Within optB88-vdW, WNbS$_2$Se$_2$ (#156) is found to have a ΔH$_f$ of -0.9 eV per atom.
Within GW (G0W0 from PBE), Zn2SeTe (R3m) is found to have a computed VBM–CBM gap of 1.5 eV. Experimentally, ZnSe0.5Te0.5 (alloy, F-43m) has a band gap of 2.12 eV.
Sb$_3$GaP$_4$ (#8) was studied in PBEsol, where its incompressibility equals 38 GPa.
Within PBE, a sheet of GeBi2Te4 is found to have an ionisation energy of 5.2 eV.
TiF (#186) (at 10 GPa) was studied in MACE-MPA-0 (machine-learned potential), where its average volume per atom equals 11 Å³/atom.
La$_2$RhCuSb$_4$ (#115) was studied in PBEsol, where its density of states N(E) averaged over approximately E$_F$ ± 0.2 eV equals 0.597 states/eV per atom.
Within PBE, KMnAs (#129) is found to have a largest on-site spin moment of 3.430 Bohr magnetons. In the lab, KMnAs (P4/nmm) shows an ordered moment of 4.03 μB (powder, for Mn, 14 K, neutron diffraction).
BiSb$_3$S$_6$ (#160) was studied in PBE+D3(BJ) (remark: doubtful: the gap is so narrow that the bands may be inverted), where its electron effective mass m* equals 0.19 m_0.
Within PBEsol, Be$_2$C (#225) (-1.5% uniaxial strain along [111]) is found to have a computed E$_g$ (direct) of 3.958 eV.
CuC5N3H4S (P21) (+1% biaxial strain in the (001) plane) was studied in HSE06, where its computed VBM–CBM gap equals 2.5 eV.
Within PBEsol, Au2AgSn (P-6m2) (+0.8% biaxial strain in the (0001) plane) is found to have an average volume per atom of 21 Å³/atom.
Within PBE, Pr$_5$Cr$_2$Sb (#140) is found to have an average volume per atom of 29 Å³/atom.
A 2D slab of RuNiCl$_6$ (+1% biaxial strain in its plane) was studied in RPBE, where its ionisation energy equals 6.2 eV.
MgZnO2 (P4/mmm) (-4.5% uniaxial strain along [100]) was studied in rSCAN, where its computed VBM–CBM gap equals 2.4 eV. Experiment gives Mg0.5Zn0.5O (alloy) a band gap of 4.5 eV (film, metastable solid solution).
SrPbHf$_2$O$_6$ (#123) was studied in LAK (remark: doubtful: it includes the strain energy of another functional's geometry), where its ΔH$_f$ equals -3.3 eV per atom.
Within PBE, HgPbSe$_2$ (#156) (remark: doubtful: the cell is unstable against strain in DFT) is found to have a c$_{11}$ of 43.14 GPa, a c$_{12}$ of 25.30 GPa, a c$_{13}$ of 23.60 GPa, a c$_{33}$ of 42.05 GPa and a c$_{44}$ of -8.30 GPa.
Within r2SCAN, L10 FeNi (-2% uniaxial strain along [110]) is found to have a magnetic moment per atom of 1.8 μB per atom. Experimentally, unstrained FeNi (alloy, Fm-3m) has a saturation moment per atom of 1.64 μB (magnetic induction).
Within PBEsol, MnFe$_3$Co$_4$ (#8) (+2.4% biaxial strain in the (001) plane, other dimensions held) is found to have a magnetic moment per atom of 2.2 μB per atom.
Within PET-OMat-S (machine-learned potential), TiAl (#63) is found to have a ΔH$_f$ of -0.4 eV per atom. As measured, TiAl (P4/mmm) has a formation enthalpy of -72.7 kJ/mol.
Within EAM (force field), TiMo (#221) is found to have a relative total energy (Cmme phase taken as zero) of 71.24 meV atom⁻¹.
SnGeO4 (Pmn21) was studied in PBE, where its lattice constant a equals 3.093 Å, its lattice parameter b equals 9.340 Å, its c-axis length equals 4.634 Å, its theoretical density equals 6.335 g cm⁻³, its mean nearest-neighbour distance equals 1.963 Å and its distance from tin to the closest atom in its first coordination shell equals 2.044 Å.
Within rev-vdW-DF2, FeI$_2$ (#164) (-3% biaxial strain in the (0001) plane) is found to have a magnetic moment per atom of 0.0 μB per atom.
Within MACE-MPA-0 (machine-learned potential), K$_2$TaNbO$_6$ (#99) is found to have a ΔH$_f$ of -2.7 eV per atom.
CaCdI$_4$ (#12) was studied in PBEsol+D3, where its computed E$_g$ (direct) equals 2.563 eV.
HfPtSSe$_3$ (#156) was studied in PBE (remark: doubtful: it includes the strain energy of another functional's geometry), where its ΔH$_f$ equals -0.9 eV per atom.
Within PBEsol, LaFeO$_3$ (#167) (started as R3c) is found to have a magnetic moment per atom of 0.6 μB per atom. Measurements on LaFeO3 (orthorhombic perovskite, Pnma) find a saturation moment per atom of 0.0088 μB (single crystal, in a saturating field, weak ferromagnetic moment of canted antiferromagnet, bulk).
Within PBE, Al$_3$As$_2$Sb (#44) is found to have a computed E$_g$ (direct) of 1.090 eV.
ZrTa2NbN4 (Cmmm) was studied in PBEsol, where its density of states N(E) averaged over approximately E$_F$ ± 0.2 eV equals 0.385 states/eV per atom.
Within PET-MAD-S 1.6 (machine-learned potential), MgZnSi (#187) (remark: doubtful: it relaxed to a cell whose proportions differ from the given one's by over 8%) is found to have a c$_{44}$ of 3.74 GPa.
Within PBE, MgZn$_3$O$_4$ (#156) (+2.4% biaxial strain in the (0001) plane) is found to have a lowest zone-centre optic mode frequency (negative when imaginary) of 77.46 cm^-1.
Within PBE, CoPd$_2$Si$_6$ (#71) is found to have a density of states N(E) averaged over approximately E$_F$ ± 0.2 eV of 0.224 states/eV per atom.
GaAlBN$_3$ (#156) (at 4 GPa) was studied in PBE, where its computed E$_g$ (direct) equals 3.333 eV.